First-principles data

AgCuS₂ (P2₁/c, #14); PBE+D3(BJ); theoretical E_gap 0.00 eV
Zn2SSe (P63mc); PBE+D3(BJ); theoretical E_gap 1.54 eV
ordered Ge₀.₅Si₅.₅C (R3m, #160), +2.4% biaxial strain parallel to (0001); DFT-PBE; theoretical E_gap 0.00 eV
PtTe (R-3m, #166), +1% biaxial strain parallel to (0001); PBE+rVV10L; theoretical E_gap 0.00 eV [expt.: unstrained PtTe (R-3m): band gap = 0 eV (a metal, no gap)]
W4S5Te3 (Pm), at 1 GPa; PBE+D3(BJ); theoretical E_gap 0.25 eV
Sc2Sb2Se3Te3, sheet; DFT-PBEsol; theoretical E_gap 0.71 eV
CSeSi₂Te₅ (P3m1, #156), P = 2 GPa; rev-vdW-DF2; theoretical E_gap 0.00 eV
Janus SnSSe (P3m1), -1.5% biaxial strain in the (0001) plane; LDA (VWN); theoretical E_gap 0.55 eV [expt.: SnSSe (alloy, P-3m1): band gap = 1.59 eV (nanostructure, diffuse reflectance)]
O₆Si₂Zr (C222, #21), (100) in-plane biaxial strain of -4.5%, no out-of-plane cell relaxation; DFT (LDA); theoretical E_gap 4.74 eV
tantala (Ta₂O₅) (Pmmn, #59), uniaxial strain ε = +1.5% along [010]; DFT-PBE (remark: doubtful: the cell may not be fully relaxed); theoretical E_gap 2.21 eV [expt.: unstrained Ta2O5 (phase not stated): band gap = 3.9 eV]
ordered AlP₀.₂₅As₀.₇₅ (Amm2, #38); PBEsol0; theoretical E_gap 2.72 eV
LiGaW2O8 (P2/c); PBEsol0; theoretical E_gap 5.43 eV
ordered Cd₀.₂₅Zn₀.₇₅O (P3m1, #156); DFT-PBEsol; theoretical E_gap 0.00 eV [expt.: Cd0.25Zn0.75O (alloy, P63mc): band gap = 2.46 eV (film, near-band-edge luminescence)]
ordered Na₀.₅Li₀.₅Cl₀.₅Br₀.₅ (R3m, #160), uniaxial strain ε = -2.25% along [0001]; HSE06@PBE; theoretical E_gap 5.71 eV
WMoSeTe3 (P3m1); DFT (LDA); theoretical E_gap 0.62 eV
BaHf₂O₆Pb (P4/mmm, #123), P = 5 GPa; DFT-PBE (remark: doubtful); theoretical E_gap 3.44 eV